| crystal | symmetry | system | theory | remark | theoretical minimum vertical band gap [eV] | experiment |
|---|---|---|---|---|---|---|
| SnSe₂ (tin diselenide) | I4̄2d | on the lattice of GeSe2 | HSE06@PBE | - | 1.872 | SnSe2 (phase not stated): smallest direct gap = 1.97 eV (single crystal, 77 K, allowed direct transitions, n-type, optical absorption) |
| WMoO₆ | P2₁/m | - | r2SCAN meta-GGA | - | 2.354 | - |
| β-gallium(II) sulfide | - | started as P63/mmc | GW (G0W0 from PBE) | - | 2.781 | smallest direct gap = 2.8 eV (298 K, approximate one-photon absorption edge) |
| GeSi₂O₆ | C2 | - | r2SCAN0 | - | 8.079 | - |
| In4TeS3 | - | sheet | HSEsol | - | 2.695 | - |
| M'-yttrium tantalate | P2/c | - | HSE06@PBE | - | 6.310 | YTaO4 (C2/c): band gap = 5.0 eV (transmittance) |
| YAl₃O₆ | R3 | +0.8% uniaxial strain along [0001] | GLLB-SC | - | 8.683 | - |
| soda niter (sodium nitrate) | - | at 2 GPa | r2SCAN meta-GGA | - | 3.884 | - |
| Al₅GaAs₄Sb₂ | P1 | +1% biaxial strain in the (100) plane | GGA-PBE | - | 0.813 | - |
| MgZnO₂ | R3m | +1.6% biaxial strain in the (0001) plane, other dimensions held | HSE06@PBE | - | 3.237 | MgZnO2 (alloy, P63mc): band gap = 4.5 eV (film) |
| GeHf₅N₈ | I4̄ | - | rev-vdW-DF2 | - | 1.947 | - |
| B₃P₂N | Cmc2₁ | - | HSE06 hybrid DFT | - | 1.750 | - |
| Mg₄SSeTe₂ | P4̄2m | - | GW (G0W0 from PBE) | - | 3.059 | - |
| GaVC₂ | R3m | - | AM05 | - | 1.395 | - |
| arsenopyrite (iron arsenic sulfide) | - | -2.25% biaxial strain in the (001) plane, other dimensions held | HSE06 hybrid DFT | doubtful: the k-points may have missed a band edge, or a crossing of bands | 1.851 | unstrained FeAsS (P21/c): band gap = 0.78 eV |
| ilmenite-type magnesium metasilicate | - | - | GW (G0W0 from PBEsol) | - | 8.428 | MgSiO3 (enstatite, Pbca): band gap = 8.8 eV (300 K, normal-incidence specular reflectance) |
| hexagonal boron nitride | - | +1% biaxial strain in the (0001) plane, other dimensions held | GW (G0W0 from PBE) | - | 4.807 | BN (hexagonal (layered), P63/mmc): smallest direct gap = 6.42 eV (film, 300 K, photocurrent excitation spectroscopy) |
| SrCa2F6 | I4/mmm | +2% biaxial strain in the (001) plane, other dimensions held | PBE0 | - | 9.609 | - |
| Sc3InN4 | C2/m | - | GGA-PBE | - | 1.445 | - |
| byströmite (magnesium antimonate) | - | +3% biaxial strain in the (001) plane | PW91 | - | 0.839 | unstrained MgSb2O6 (P42/mnm): optical gap = 4.3 eV (powder, optical) |
| YAl₃InN₅ | Imm2 | on the lattice of YSc3InN5 | WC | - | 0.497 | - |
| HfWO₅ | Pmn2₁ | -2.4% uniaxial strain along [100] | HSE06@PBE | - | 2.645 | - |
| Mg₆S₄SeTe | P3m1 | - | MS2 | - | 1.836 | - |
| MgZn₂O₃ | R3 | - | GGA-PBE | - | 1.675 | MgZn2O3 (alloy, P63mc): band gap = 3.99 eV (film, optical transmission) |
| InAl₂N₃ | Cm | - | PBE+D3(BJ) | - | 1.705 | - |
| SnSi₄C₅ | P3m1 | +4.5% uniaxial strain along [11-20], other dimensions held | HSE06@PBE | - | 3.440 | - |
| Cu₂InAlO₄ | P6̄m2 | - | revPBE+D3(BJ) | - | 1.094 | - |
| TeI (tellurium monoiodide) | - | 2D form, +1.5% biaxial strain in its plane | HSE06@PBE | - | 1.531 | - |
| CdSnO₃ (cadmium metastannate) | R32 | on the lattice of ZnSnO3 | HSE06+D3(BJ) | - | 2.742 | unstrained CdSnO3 (Pnma): band gap = 3.0 eV (powder) |
| BaSrHf₂O₆ | Imm2 | - | HSE06 hybrid DFT | - | 5.382 | - |
| Al₂TaNbO₈ | Pnc2 | -0.75% biaxial strain in the (100) plane | HSE06@PBE | - | 5.027 | - |
| SrTiO3 | Amm2 | on the lattice of BaTiO3 | GW (G0W0 from PBE) | - | 4.763 | unstrained SrTiO3 (cubic perovskite, Pm-3m): smallest direct gap = 3.75 eV |